* Ta3VSb12O32 (P1): DFT (r2SCAN) formation energy -1.90 eV per atom
* V2Ga5 (P4/mbm, No. 127): r2SCAN+rVV10 volume 15.3 Å³ per atom [experimental value: volume = 15.47 Å³/atom (diffraction)]
* Y3Pa3Hf2O16 (C222): hybrid DFT (HSE06) computed band gap 4.79 eV
* W8Mo2N11 (Cmmm): DFT (r2SCAN) volume 11.5 Å³ per atom
* Ta3Ir12Ge2 (C222, No. 21): DFT (r2SCAN) shear modulus 151 GPa, Young's modulus 386 GPa
* OsAs4 (P21/c, No. 14), (10-1) facet: r2SCAN+rVV10 (remark: may be polar) surface energy 1.22 J/m²
* LaYbNiN (Cmcm, No. 63): DFT (r2SCAN) volume 18.9 Å³ per atom
* Cs2HfS3 (Cmcm, No. 63): hybrid DFT (HSE06) computed least direct gap 2.93 eV
* Ti4SiB7 (Pmmm, No. 47), element: Si: DFT-PBEsol surface energy of the lowest termination of the easiest face 1.73 J/m², work function of the lowest termination of the easiest face 4.71 eV, share of Si in the easiest face as seen from above 91 %
* ordered BaSnAs0.5P1.5 (Fmm2, No. 42): DFT (r2SCAN) electronic permittivity by r2SCAN 10.28
* Cu2Nb8O21 (C2/m, No. 12): DFT (r2SCAN) bulk modulus 225 GPa
* Co5Rh6Si (P4/mmm, No. 123): DFT (r2SCAN) largest atomic moment 2.32 μB, magnetisation 1.19 T, size of the spin polarisation at Fermi level 68 %, lead of parallel spins over the best other order 85 meV per magnetic atom
* NdY2Ta3O12 (C2/c, No. 15): DFT (r2SCAN) formation energy -3.54 eV per atom
* CeNi4Si (Cmmm): DFT (r2SCAN) volume 13.5 Å³ per atom
* PbSn6GeTe8 (Fm-3m, No. 225): r2SCAN+rVV10 density 6.68 g/cm³, energy above competing phases 13 meV/atom, cohesive energy 3.27 eV/atom
* Mo3Ir (Pm-3n, No. 223): DFT-PBEsol shear modulus 120 GPa, Young's modulus 319 GPa
* PrNiGa (P4/nmm, No. 129): DFT (r2SCAN) density 7.25 g/cm³, energy above competing phases 22 meV/atom, states at Fermi level 0.69 per eV per atom
* Tl6Si2O7 (P-3, No. 147): DFT (r2SCAN) net magnetic moment 0.00 μB per atom
* Sr2MgCdAs2Te (R3m, No. 160), neutral point defect V(Te), Te-rich: r2SCAN+rVV10 formation energy 4.43 eV
* Cu6GeMoS8 (F-43m, No. 216), (100) facet: DFT (r2SCAN) ionization potential 5.58 eV
* AcSc15Te16 (P-3m1, No. 164): r2SCAN+rVV10 volume 26.3 Å³ per atom
* Cu2HgSnSe2S2 (C2, No. 5): DFT (r2SCAN) net magnetic moment 0.00 μB per atom
* ordered In0.5Ga1.5O3 (Cm, No. 8): hybrid DFT (HSE06) computed band gap 3.36 eV [experimental value: In0.5Ga1.5O3 (alloy, monoclinic beta-Ga2O3 type (dominant), C2/m): band gap = 4.55 eV (film)]
* PdAs2 (Pnnm), (010) surface: r2SCAN+rVV10 work function 5.11 eV
* Zr4O5N2 (Amm2): DFT (r2SCAN) computed band gap 2.87 eV
* CaYSi2Te6 (P21, No. 4), (101) facet: r2SCAN+rVV10 work function 5.11 eV
* Pt6GaO8 (Fm-3m), (111) surface, slab: large: the study of adsorption in BEEF-vdW (on RPBE's structures) spread of the adsorption energy of OH over BEEF-vdW's ensemble 0.14 eV
* HgHfO3 (P-1, No. 2): hybrid DFT (HSE06) net magnetic moment 0.00 μB per atom
* CsNb10P5S10 (Amm2, No. 38): r2SCAN+rVV10 density 4.35 g/cm³, energy above competing phases 41 meV/atom, cohesive energy 5.71 eV/atom, states at Fermi level 0.45 per eV per atom
* K2PdC2 (P-3m1, No. 164): DFT (r2SCAN) net magnetic moment 0.00 μB per atom
* Mg3Ni20B6 (Fm-3m), interstitial N: DFT (r2SCAN) binding energy of one added N atom -1.13 eV, volume that one added N atom takes up 10.4 Å³, change of the cell's net moment with one N atom added 0.00 μB
* Ga2S3 (Cmc21): DFT (r2SCAN) volume 22.2 Å³ per atom [experimental value: Ga2S3 (Cc): volume = 21.34 Å³/atom (294 K, diffraction)]